Simulation summary

1. γ-silicon nitride (space group Fd-3m, No. 227), +3% equibiaxial strain in (111): sX-LDA mean atomic volume 8 Å³ per atom [lab value: unstrained Si3N4 (P63/m): volume = 10.39 Å³/atom (200 K, diffraction)]
2. ordered Mg0.8Zn0.2Se (space group R3m, No. 160), uniaxial strain ∥ [1-100]: +1.5%: HSE06 hybrid DFT mean atomic volume 26 Å³ per atom
3. AgAu5 (space group P4/mmm, No. 123): DFT (PBEsol) mean atomic volume 17 Å³ per atom
4. RuCo2Si2 (space group Fmmm, No. 69): r2SCAN meta-GGA mean atomic volume 12 Å³ per atom
5. ordered Mg0.25Cd0.25Hg0.5S (space group I-42m, No. 121): r2SCAN meta-GGA mean atomic volume 25 Å³ per atom
6. Sn2Pb2HgTe5 (space group Imm2, No. 44): HSE12 mean atomic volume 33 Å³ per atom
7. GaAlIn2NSb3 (space group Pmm2, No. 25): PET-OMat-S (machine-learned potential) mean atomic volume 27 Å³ per atom
8. ordered Cd0.5Zn0.5S0.5Se0.5 (space group P3m1, No. 156), -1.6% equibiaxial strain in (0001): DFT (PBEsol) mean atomic volume 23 Å³ per atom
9. SnGaLi (space group Fmmm, No. 69): BEEF-vdW (remark: doubtful: it relaxed to a cell whose proportions differ from the given one's by over 8%) mean atomic volume 23 Å³ per atom
10. ordered PbS0.5Se0.5 (space group C2/m, No. 12): HSE12s mean atomic volume 28 Å³ per atom
11. Cd2Hg4STe5 (space group P3m1): SOGGA mean atomic volume 32 Å³ per atom
12. Ta4GeC2P (space group P-6m2, No. 187): LAK mean atomic volume 14 Å³ per atom
13. AlB2P2As (space group Imm2, No. 44), external pressure of 5 GPa: DFT (PBEsol) mean atomic volume 14 Å³ per atom
14. ordered Ga0.25Al0.5In0.25As0.5P0.25Sb0.25 (space group Pm, No. 6): PET-OMat-S (machine-learned potential) mean atomic volume 26 Å³ per atom
15. GaCl2I (space group C2/m, No. 12), external pressure of 6 GPa: r²SCAN+rVV10 mean atomic volume 25 Å³ per atom
16. potassium chloride (space group P63/mmc, No. 194): PET-OMat-S (machine-learned potential) mean atomic volume 40 Å³ per atom [lab value: KCl (Fm-3m): volume = 30.94 Å³/atom (diffraction)]
17. BiNbLi2O6 (space group R-3, No. 148): optPBE-vdW mean atomic volume 12 Å³ per atom
18. AgTi2 (space group I4/mmm, No. 139), uniaxial strain ∥ [100]: +2%: rSCAN mean atomic volume 17 Å³ per atom
19. bcc tantalum metal, uniaxial strain ∥ [001]: +1%: LAK mean atomic volume 19 Å³ per atom [lab value: unstrained Ta (Im-3m): volume = 18.06 Å³/atom (diffraction)]
20. Rb2Na2SeTe (space group P4mm): LAK mean atomic volume 34 Å³ per atom
21. AuAg3V (space group Cmcm, No. 63): DFT (PBEsol) (remark: not the ground state; doubtful) mean atomic volume 16 Å³ per atom
22. AlZrAu2 (space group P4/mmm, No. 123): r2SCAN meta-GGA mean atomic volume 18 Å³ per atom
23. Zn2CuMg (space group I4/mmm, No. 139): BEEF-vdW mean atomic volume 16 Å³ per atom
24. SnLaC (space group P4/nmm, No. 129): DFT-LDA mean atomic volume 22 Å³ per atom
25. ordered SrGe0.5Si0.5N2 (space group I-4, No. 82): PET-OMAD-S+D3(BJ) (machine-learned potential) mean atomic volume 13 Å³ per atom
26. CuNi2 (space group P-3m1, No. 164): HISS (remark: doubtful) mean atomic volume 12 Å³ per atom
27. MgLu2SiO6 (space group R-3): r2SCAN meta-GGA mean atomic volume 10 Å³ per atom
28. 3R-tungsten disulphide: GFN1-xTB (tight binding) (remark: doubtful: it relaxed to a cell whose proportions differ from the given one's by over 8%) mean atomic volume 17 Å³ per atom [lab value: volume = 17.74 Å³/atom (diffraction)]
29. CaRbCsClI3 (space group Imm2, No. 44): DFT (PBEsol) mean atomic volume 43 Å³ per atom
30. RbClF6 (space group R-3m, No. 166): optB88-vdW mean atomic volume 15 Å³ per atom
31. RuSrBa2O6 (space group I4/m, No. 87), -0.5% equibiaxial strain in (001): PET-OMat-S (machine-learned potential) (remark: not the ground state) mean atomic volume 16 Å³ per atom
32. HgAg2GeTe4 (space group I-42m, No. 121): DFT (PBEsol) mean atomic volume 31 Å³ per atom